{"formula": "AcP3O9", "sg": "C222_1, #20", "xc": "r2SCAN0", "computed E_gap [eV]": 8.47}
{"formula": "MgBi2Te4", "sg": "R-3m, #166", "xc": "hybrid DFT (HSE06)", "computed E_gap [eV]": 1.18}
{"formula": "Rb9Te10", "sg": "P2/m, #10", "xc": "r2SCAN+rVV10", "computed E_gap [eV]": 0.00}
{"formula": "La3Fe5O12", "sg": "R3", "xc": "DFT (r2SCAN)", "computed E_gap [eV]": 1.16}
{"formula": "GaLiSiO4", "sg": "I2_12_12_1, #24", "xc": "hybrid DFT (HSE06)", "computed E_gap [eV]": 5.84}
{"formula": "BaP2", "sg": "C222_1, #20", "xc": "hybrid DFT (HSE06)", "computed E_gap [eV]": 0.87}
{"formula": "Zr4SnB2Te", "sg": "P-6m2", "xc": "DFT (r2SCAN)", "computed E_gap [eV]": 0.00}
{"formula": "Cr2Li5H12", "sg": "C2/m, #12", "xc": "DFT (r2SCAN)", "computed E_gap [eV]": 1.33}
{"formula": "RbZn2BO3Cl2", "sg": "R32, #155", "xc": "hybrid DFT (HSE06)", "computed E_gap [eV]": 5.54, "expt.": "optical gap 6.25 eV (UV absorption edge)"}
{"formula": "RhTeI", "sg": "P21/m", "xc": "hybrid DFT (HSE06)", "computed E_gap [eV]": 1.18}
{"formula": "KDyS2", "sg": "R-3m", "xc": "hybrid DFT (HSE06)", "remark": "4f levels left out", "computed E_gap [eV]": 3.13}
{"formula": "GaNa5O4", "sg": "P-4m2, #115", "xc": "hybrid DFT (HSE06)", "computed E_gap [eV]": 3.82}